Calculated properties

| formula | space group | system | method | remark | result | expt. |
|---|---|---|---|---|---|---|
| MnFePd3Ni3 | Pmmm | - | LDA | - | net moment 1.19 μB per atom | - |
| Heusler MnCo2Sb | Fm-3m | - | PBE | - | mean Fermi velocity 5.501 10⁵ m/s; largest spin moment on one atom 3.429 μB | - |
| ordered InP0.5As0.5 | Pmn21 | - | r²SCAN | - | volume 27.1 Å³ per atom | - |
| HfWO4 | Pc | - | PBEsol | doubtful: it includes the strain energy of another functional's geometry | energy of formation -2.57 eV per atom | - |
| YAl7N8 | Cmmm | - | GLLB-SC | doubtful | mean electron mass 0.49 electron masses | - |
| Zr2PtSe6 | - | sheet | LDA | - | electron affinity 4.89 eV | - |
| CuO2 (copper dioxide) | Cmcm | - | vdW-DF | - | density of states within about 0.2 eV of the Fermi level 1.023 states/eV per atom | - |
| BiScSb2Te6 | R3m | - | r2SCAN+rVV10 | - | hole mass (harmonic mean over directions) 0.284 m_e | - |
| Bi2RuFeO6 | R3 | - | PBE | not the ground state | volume 12.8 Å³ per atom | - |
| MoReTe4 | P-6m2 | 4 GPa | rev-vdW-DF2 | - | lattice constant a 3.495 Å; lattice constant c 13.31 Å; density 9.348 g/cm³; mean distance to the nearest neighbour 2.710 Å | - |
| RbAu4Cd6 | P-6m2 | - | PET-OMat-S (machine-learned potential) | - | energy of formation -0.21 eV per atom | - |
| PbSi5N8 | R-3m | +1.5% (0001) biaxial strain | PBEsol | - | strain normal to the (0001) plane -0.573 % | - |
| Fe4Co3Pt | P4/mmm | -2% biaxial strain in the (100) plane | PET-OMat-S (machine-learned potential) | - | energy relative to the unstrained cell 1.799 meV/atom; mean in-plane stress, positive in tension -1.002 GPa | - |
| rock-salt AgCl | Fm-3m | at 2 GPa | r²SCAN | - | mean electron mass 0.28 electron masses | AgCl (Fm-3m) at ambient pressure: electron mass = 0.41 m_e (polaron) |
| Tl3SbS3 | R3m | [0001], [1-100] shear strain component = +4.5% | r²SCAN | - | hole mass (harmonic mean over directions) 0.377 m_e | unstrained Tl3SbS3 (R3m): hole mass = 0.196 m_e (light holes, 10 K, from exciton line shapes in wavelength-modulated reflection) |
| PtCu2 | P-3m1 | - | PBE | - | density of states within about 0.2 eV of the Fermi level 0.346 states/eV per atom; mean Fermi velocity 8.457 10⁵ m/s | - |
| ordered In0.5Ga0.5Sb | P3m1 | - | PBE | - | lowest optical phonon at the zone centre (negative if imaginary) 31.86 cm⁻¹ | - |
| Cd4Se2STe | Pmm2 | [100] axis strained uniaxially by +1.5% | r²SCAN | - | mean electron mass 0.10 electron masses | - |
| PbZnSe2 | R-3m | - | PET-OMAD-S (machine-learned potential) | - | shear modulus (Hill average) 20.17 GPa; Young's modulus (Hill average) 54.57 GPa; elastic constant C11 80.75 GPa; elastic constant C12 52.71 GPa; elastic constant C13 46.90 GPa; elastic constant C33 104.1 GPa | - |
| HfTiMo2Si8 | Pm | +0.8% (100) biaxial strain | PBEsol | - | volume 14.6 Å³ per atom | - |
| ordered Sc0.5Al0.5N | P3m1 | - | MS2 | - | volume 12.4 Å³ per atom | - |
| YNbFe4 | F-43m | - | PBEsol | - | volume 14.0 Å³ per atom | - |
| ScTaO4 (scandium orthotantalate) | P-4m2 | 10 GPa | PBEsol | - | change in volume -4.510 % | - |
| Cu2InScO4 | P312 | - | PBE+U | - | mean electron mass 0.53 electron masses | - |